## In3GaAl2N6 in P3m1, -0.75% uniaxial strain along [1-100]
rev-vdW-DF2 results
calculated band gap: 0.34 eV

## CuAu-ordered Ga2AsSb in P-4m2
DFT-LDA results
incompressibility: 63 GPa

## MoWO6 in Amm2
GGA-PBEsol results
remark: doubtful
hole effective mass mh* harmonically averaged over directions: 1.621 m_0

## ZrSnS3Te in P3m1, -0.5% biaxial strain in the (0001) plane
DFT-LDA results
cell volume per atom: 23.3 Å3/atom

## rock-salt AgCl in Fm-3m, -0.8% strain applied along the [001] axis
MACE-MPA-0 (machine-learned potential) results
cell volume per atom: 22.3 Å3/atom
experimental value: unstrained AgCl (Fm-3m): volume 21.33 Å³/atom (diffraction)

## B2 Fe1 Ni1 in Pmn2₁, under biaxial strain of -1% in the (001) plane
DFT-LDA results
strain energy Es: 2.570 meV atom⁻¹
mean in-plane stress (negative in compression): -5.603 GPa

## Al1 Ga2 Sb3 in I-4m2
r²SCAN results
single-crystal elastic constant C13: 38.16 GPa
single-crystal elastic constant C33: 86.23 GPa
single-crystal elastic constant C44: 42.52 GPa
polycrystalline Poisson's ratio ν (Hill average): 0.241
estimated Vickers hardness (empirical correlation): 5.120 GPa
longitudinal wave speed cL in a polycrystal: 4.429 km s⁻¹

## Ag1 F6 K2 Mn1 in Fm-3m
GGA-PBE results
remark: doubtful: it includes the strain energy of another functional's geometry
formation energy from the elements: -2.48 eV per atom

## WTaFe2 in Fm-3m
SevenNet-l3i5 (machine-learned potential) results
longitudinal wave speed cL in a polycrystal: 4.303 km s⁻¹
polycrystalline shear wave velocity: 1.411 km s⁻¹
Debye temperature from elastic wave velocities: 198.3 K

## Zr₂AlC MAX phase, under biaxial strain of -3% in the (0001) plane
r²SCAN results
electronic density of states near the Fermi level (within about 0.2 eV): 0.351 states/eV per atom
strain energy Es: 31.16 meV atom⁻¹
mean in-plane stress (negative in compression): -9.877 GPa

## In5Te3S2 in I4/mmm, -4.5% uniaxial strain along [100]
PET-MAD-S 1.6 (machine-learned potential) results
strain energy Es: 9.822 meV atom⁻¹
σ_uniaxial (tensile > 0): -2.543 GPa

## Hg1 Mg3 O4 in Cmmm, under biaxial strain of -0.75% in the (100) plane
SCAN results
strain energy Es: 1.246 meV atom⁻¹
mean in-plane stress (negative in compression): -2.138 GPa

## polar orthorhombic ZrO₂, -1.2% strain applied along the [001] axis
rigid-ion Morse (force field) results
cell volume per atom: 11.3 Å3/atom
experimental value: unstrained ZrO2 (Pca21): volume 11.28 Å³/atom (diffraction)

## wurtzite AlN in P6₃mc, +3.6% [11-20] uniaxial strain, lateral dimensions fixed
mBJ results
calculated direct gap Eg,dir: 4.809 eV
experimental value: unstrained AlN (adamantine, P63mc): band gap 6.2 eV (300 K)

## Ge1 Pb1 S6 Sn4 in C2/m
PET-OMAD-S (machine-learned potential) results
cell volume per atom: 23.2 Å3/atom

## As1 B2 N1 in P-4m2
GGA-PBE results
lattice parameter a: 2.998 Å
length of lattice vector c: 4.306 Å
mass density: 4.743 g cm⁻³
mean distance to the closest neighbouring atom: 1.788 Å
minimum first-shell distance around N: 1.721 Å
longest center-to-vertex distance in the N coordination polyhedron: 1.721 Å

## Hg4 S3 Te1 in I-42m, under biaxial strain of +2.4% in the (001) plane
Stillinger-Weber (force field) results
cell volume per atom: 27.5 Å3/atom

## zinc-blende GaP, at a pressure of 4 GPa
GFN1-xTB (tight binding) results
VRH shear modulus G: 41.88 GPa
isotropic Young's modulus in the Voigt–Reuss–Hill (VRH) scheme: 108.4 GPa
single-crystal elastic constant C11: 125.2 GPa
single-crystal elastic constant C12: 69.39 GPa
single-crystal elastic constant C44: 54.96 GPa
experimental value: GaP (F-43m) at ambient pressure: shear modulus 56 GPa (polycrystal, 298 K), Young's modulus 142 GPa, C11 141.2 GPa (single crystal, 300 K); GaP (zinc blende, F-43m) at ambient pressure: C12 62.03 GPa (300 K); GaP (zincblende, F-43m): C44 70.47 GPa (single crystal, 300 K, n-type, 1-8e16 cm-3)

## hexagonal LiO in P63/mmc
GGA-PBE results
remark: without LO-TO splitting
maximum zone-center phonon frequency (no LO-TO splitting): 799 1/cm
experimental value: highest zone-centre phonon 790 cm⁻¹ (powder, Raman)

## O8 Si3 Sn1 in Cmmm
rigid-ion Morse (force field) results
total-energy difference E − E(ordered Immm): -11.84 meV atom⁻¹

## cubic spinel ZnIn₂O₄, +2% strain applied along the [110] axis
GGA-PBEsol results
remark: doubtful
hole effective mass mh* harmonically averaged over directions: 1.545 m_0

## Sn2Ge3SiN8 in C2
PBE+D3 results
remark: doubtful: it includes the strain energy of another functional's geometry
formation energy from the elements: -0.04 eV per atom

## Cu1 Fe1 O7 V2 in C2
GGA-PBEsol results
lattice parameter a: 6.356 Å
unit cell dimension b: 8.325 Å
length of lattice vector c: 5.020 Å
mass density: 4.302 g cm⁻³
mean distance to the closest neighbouring atom: 1.767 Å
cell angle beta (conventional cell): 104.4 deg

## Mg1 O2 Zn1 in R3m, +2.4% strain applied along the [11-20] axis
GGA-PBE results
softest optical mode frequency at q = 0 (negative if unstable): 115.9 1/cm
relative permittivity εr (electronic contribution, averaged over directions): 3.853